TiAu4 in I4/m, +0.5% uniaxial strain along [100] | HISS | DOS within ~0.2 eV of EF: 0.295 states/eV per atom | total energy per atom referenced to zero strain: 0.067 meV/atom | uniaxial stress σ (positive in tension): 0.376 GPa
Ru2FeAl in #225, ↑↑↓↓ | WC | max. atomic spin moment ms: 2.581 Bohr magnetons
NbC in F-43m | r²SCAN | K0: 216 GPa [experimental value: NbC (NaCl type, Fm-3m): bulk modulus = 311 GPa]
Sn2BiScSe2S3 in #8, under biaxial strain of +2.4% in the (001) plane | OFR2 | mh* (harmonic average over directions): 0.418 m₀
Hf2Zr2Al3 in P6/mmm, +2% biaxial strain in the (0001) plane | r²SCAN | computed VBM–CBM gap: 0.00 eV
Cd2SeTe in #156, +4.5% [0001]/[11-20] shear strain | DFT-LDA | total energy per atom referenced to zero strain: 2.387 meV/atom | shear stress τ: 0.557 GPa
gallium vanadate in #13, using the GaTaO4 cell parameters | r²SCAN | mean distance to the closest neighbouring atom: 1.844 Å | mean distance d_avg of the 6 nearest atoms from the V site: 1.939 Å
PtIr5Al6 in #65 | PET-OMat-S (machine-learned potential) | enthalpy of formation: -0.93 eV per atom
C6H5I2N in #19, under biaxial strain of +1% in the (010) plane | HSE06+D3(BJ) (remark: doubtful) | conduction-band effective mass: 2.05 m₀
V6GaFe in Pm-3 | GGA-PBEsol | atomic volume: 12.6 A^3/atom
chalcopyrite magnesium silicon phosphide in #122 | GGA-PBEsol | onset of the high-absorption region (α ≥ 10/μm): 2.643 eV | optical reflectance for 589 nm light: 32.77 % | optical constant n at 589 nm: 3.677 | k at 589 nm: 0.047 | optical constant n at 193 nm: 1.466 | k at 193 nm: 2.604
WCo2 in #227, FM spin arrangement | TM | DOS within ~0.2 eV of EF: 1.571 states/eV per atom | spin polarisation of the electronic states near the Fermi level: -15.65 % | max. atomic spin moment ms: 0.423 Bohr magnetons
TlRbSn2O3 in #166 | MACE-MPA-0 (machine-learned potential) | K0: 18 GPa
D022 vanadium trialuminide in #139 | RPA@r2SCAN | enthalpy of formation: -0.31 eV per atom [experimental value: formation enthalpy = -111 kJ/mol, or -0.288 eV per atom (at 298 K, by calorimetry)]
Pb2Sc2O5 in #55, under 6 GPa pressure | OFR2 | atomic volume: 13.9 A^3/atom
C16H4F10N4 in P-1, at 1 GPa | HSE06+D3(BJ) | conduction-band effective mass: 2.58 m₀
ZnS in P3m1 | r²SCAN | lattice parameter along the a axis: 3.809 Å | c-axis lattice parameter: 43.60 Å | mass per unit volume: 4.134 g/cm³ | mean distance to the closest neighbouring atom: 2.333 Å [experimental value: ZnS (hexagonal, P63mc): density = 4.089 g/cm³ (single crystal, 298 K)]
double perovskite cesium sodium scandium chloride in #225 | r²SCAN | Poisson's ratio (Hill): 0.251 | longitudinal wave velocity of the polycrystalline aggregate: 3.645 km/s | speed of sound (shear waves, polycrystal): 2.103 km/s | Debye temperature from elastic constants: 226.2 K
alpha-B2O3 in P3121 | r2SCAN+rVV10 | conduction-band effective mass: 1.57 m₀
C18H16N2O4 in P-1, -1% biaxial strain in the (100) plane | r2SCAN+D3(BJ) (remark: doubtful) | conduction-band effective mass: 3.00 m₀
Zr4N5 in #87, under biaxial strain of -0.8% in the (001) plane | GGA-PBEsol | DOS within ~0.2 eV of EF: 0.183 states/eV per atom | total energy per atom referenced to zero strain: 2.212 meV/atom | average in-plane stress (tensile positive): -3.220 GPa
Y4SeS2 in #166 | GGA-PBEsol | K0: 78 GPa
CaPbGe2O6 in Fm-3m | MACE-MPA-0 (machine-learned potential) | enthalpy of formation: -1.87 eV per atom
Au2CuAlTe4 in #39, under 0.5 GPa pressure | HSE | computed VBM–CBM gap: 0.00 eV